Calculated properties

compound, space group, case, theory, remark, result, expt.
ordered HgSe0.4Te0.6, R3m, -, r²SCAN, -, formation energy per atom -0.2 eV per atom, -
L21 NbRu2Al, -, -, GGA-PBEsol, -, cell length a 6.125 Å; volumetric mass density 9.308 g/cm³; avg. NN distance r_NN 2.652 Å, "a = 6.15 Å (295 K, powder X-ray diffraction)"
V8Pd, I4/mmm, P = 3 GPa, GGA-PBEsol, without LO-TO splitting, highest phonon wavenumber at q = 0 (without LO–TO splitting) 339 cm⁻¹, -
In2Ti2O7, C2/m, -, r²SCAN, -, mean atomic volume 14 Å³/atom, -
Cd2SiSeS3, P1, -, LDA, -, theoretical band-gap energy 1.6 eV, -
RbNa2SbSeS3, Cm, -, GGA-PBEsol, doubtful, effective mass of electrons 0.88 m_e, -
ordered Hg0.6Zn0.4Se, R3m, -, LDA, doubtful: it includes the strain energy of another functional's geometry, formation energy per atom -0.3 eV per atom, -
cesium hexachloroantimonate(V), R-3, (0001) plane strained biaxially by +1.2%, WC, -, mean atomic volume 31 Å³/atom, -
ordered InP0.8Sb0.2, Imm2, (100) plane strained biaxially by -2.4%, r²SCAN, -, E_strain 12.33 meV per atom; ⟨σ_∥⟩ (tension positive) -3.040 GPa, -
NbMnFe, Imma, -, r²SCAN, without LO-TO splitting, highest phonon wavenumber at q = 0 (without LO–TO splitting) 291 cm⁻¹, -
Zr3Mg, Pmmm, at the lattice parameters of Zr3Zn, HSE, without LO-TO splitting, highest phonon wavenumber at q = 0 (without LO–TO splitting) 284 cm⁻¹, -
Sr2AuAs, R-3m, -, HSE, -, theoretical lowest direct bandgap 0.905 eV, -